Ni$_{3}$Sc$_{5}$ in P4/mmm, no. 123 by r²SCAN -> softest optical mode frequency at q = 0 (negative if unstable) 58.58 1/cm
Sn5C3Si2 in Cm by PBEsol -> volume per atom 19.9 Å3/atom
LiLu$_{2}$O$_{6}$Ru in P2$_{1}$/c, no. 14 by HSE06 -> softest optical mode frequency at q = 0 (negative if unstable) 59.11 1/cm
I$_{3}$Rb$_{2}$Tl in Immm, no. 71, -0.75% biaxial strain in the (001) plane by TASK -> calculated bandgap energy 5.07 eV
BeCuGaSe$_{3}$ in Cm, no. 8 by r²SCAN (remark: without LO-TO splitting) -> highest Γ-point phonon frequency 511 1/cm
Ca2MgVO4 in Cmmm by PET-OMat-S (machine-learned potential) (remark: not the ground state) -> shear modulus (VRH average) 80.26 GPa, E$_{Hill}$ 198.0 GPa, ω$_{max}$(Γ) of the simulation cell 536.8 1/cm, ΔH$_{mix}$ relative to Mg$_{3}$VO$_{4}$ (Cmmm) and Ca$_{3}$VO$_{4}$ (Cmmm) 87.84 meV atom⁻¹, Poisson's ratio (Voigt–Reuss–Hill average) 0.234, longitudinal sound speed in the polycrystalline material 7.890 km/s
Pt$_{2}$W in I4/mmm, no. 139 by PBEsol (remark: without LO-TO splitting) -> highest Γ-point phonon frequency 178 1/cm
IrAl in Pm, on the lattice of AgAl by r²SCAN -> mean nearest-neighbour distance 2.572 Å, Ir-site bond length averaged over the 12 nearest neighbours 2.862 Å
LiI in P63mc by r²SCANh -> calculated minimum direct energy gap 5.635 eV; vs experimental value: LiI (P63mc): optical gap = 6.12 eV (film, exciton spectrum)
Li2Be2PSb in P4mm by r²SCAN -> density ρ 3.292 g/cm3, mean nearest-neighbour distance 2.449 Å, lattice constant a 3.826 Å, lattice constant c 6.363 Å, Sb-site bond length averaged over the 4 nearest neighbours 2.486 Å
HfN$_{6}$Nb$_{4}$Ta in P$\bar{6}$m2, no. 187 by PET-MAD-S 1.6 (machine-learned potential) -> softest optical mode frequency at q = 0 (negative if unstable) 68.39 1/cm
AlCo$_{2}$Sc$_{2}$ in Immm, no. 71 by r²SCAN -> calculated bandgap energy 0.00 eV
BaPt4In in F-43m by PET-OMat-S (machine-learned potential) (remark: without LO-TO splitting) -> highest Γ-point phonon frequency 179 1/cm
CuTaTi in P4/nmm, no. 129 by r²SCAN -> lattice constant a 3.210 Å, lattice constant c 9.010 Å, density ρ 10.46 g/cm3, mean nearest-neighbour distance 2.684 Å, smallest first-neighbour distance of copper 2.597 Å, longest Cu bond length in the first coordination shell 2.664 Å
Br$_{3}$SnTl in R$\bar{3}$, no. 148 by r²SCAN0 -> calculated bandgap energy 3.93 eV
Lu2Si2S7 in C2/m by r²SCAN -> softest optical mode frequency at q = 0 (negative if unstable) -155.2 1/cm, mean high-frequency relative permittivity 5.529, static refractive index n(0) averaged over directions 2.351